DFT results

wurtzite-stannite MgCu2SiS4 (+1.5% biaxial strain in the (100) plane, other dimensions held) was studied in CAM-B3LYP, where its calculated E_gap equals 5.93 eV. Experiment gives unstrained MgCu2SiS4 (orthorhombic, Pmn21) a band gap of 3.2 eV. Within HSE06, pyrite-type GeN2 in Pa-3 (-1% uniaxial strain along [111]) is found to have a length of lattice vector a of 4.645 angstrom, a volumetric mass density of 6.670 g cm⁻³, a nearest-neighbor distance averaged over all atoms of 1.625 angstrom, a shortest center-to-vertex distance in the Ge coordination polyhedron of 1.992 angstrom, a d_max from Ge to its first coordination shell of 1.999 angstrom and a strain averaged over the two transverse directions of 0.133 %. Experimentally, unstrained GeN2 (Pa-3) has a = 4.67 Å. Within LDA, Cs2AuAs in Cmcm (remark: doubtful: the result may owe much to the strain of another method's geometry) is found to have a calculated E_gap of 0.80 eV. Within r2SCAN, Zr4MnPdP2 in Pm is found to have a density of states within about 0.2 eV of the Fermi energy of 0.545 states/eV per atom, a spin polarization near the Fermi level of 2.87 % and a highest spin moment of any atom of 3.157 μ_B. C2CdN2Se2 in P21/c was studied in RS-DDH+SOC, where its calculated E_gap equals 4.40 eV. CuInSTe in R3m was studied in WC, where its calculated E_gap equals 0.00 eV. Nb3V3RhGa in R3 was studied in r2SCAN, where its density of states within about 0.2 eV of the Fermi energy equals 1.083 states/eV per atom. Within BEEF-vdW, W4IrPt3 in Fmm2 (+1.6% uniaxial strain along [010]) is found to have a density of states within about 0.2 eV of the Fermi energy of 0.595 states/eV per atom.